Computed values

DFT-PBEsol predicts that Cu2 F6 Sn1 (P-31m, trigonal) has a V/N of 13 Å³ per atom.

PET-MAD-S 1.6 (machine-learned potential) predicts that ordered In0.75Ga0.25N (C2/m, monoclinic) ((001) biaxial strain, ε = -1.6%) has a V/N of 12 Å³ per atom.

revPBE gives SiGe (P63/mmc) a V/N of 19 Å³ per atom.

DFT (LDA) predicts that Pb4S3Te (Cm) (remark: doubtful) has a V/N of 33 Å³ per atom.

PET-OMAD-S (machine-learned potential) gives Ru3 Sb4 (C2/m, monoclinic) (ε_[010] = +1.5%, uniaxial) a V/N of 19 Å³ per atom.

MACE-MPA-0 (machine-learned potential) predicts that As1 Cl1 Cu2 (P3m1, trigonal) ((0001) biaxial strain, ε = +1%) has a V/N of 18 Å³ per atom.

DFT-PBE predicts that C4 Ge2 Si5 Sn1 (P3m1, trigonal) (ε_[1-100] = +1.2%, uniaxial) has a V/N of 15 Å³ per atom.

MACE-MPA-0 (machine-learned potential) gives Mo1 N2 Zr1 (P-3m1, trigonal) (ε_[1-100] = +2%, uniaxial) a V/N of 11 Å³ per atom.

DFT-PBEsol gives As3 Ga1 In2 (P3m1, trigonal) a V/N of 26 Å³ per atom.

SevenNet-0+D3(BJ) (machine-learned potential) gives GeO2 (I41/amd) a V/N of 11 Å³ per atom. In experiments on GeO2 (P42/mnm), the volume is 9.26 Å³/atom (diffraction).

rev-vdW-DF2 gives Pt2 Ta1 Te6 (C2/m, monoclinic) a V/N of 27 Å³ per atom.

SevenNet-0+D3(BJ) (machine-learned potential) predicts that NaYbS2 (R-3m) (+2% uniaxial strain along [0001]) has a V/N of 22 Å³ per atom. As measured, unstrained NaYbS2 (R-3m) has a volume of 21.68 Å³/atom (293 K, diffraction).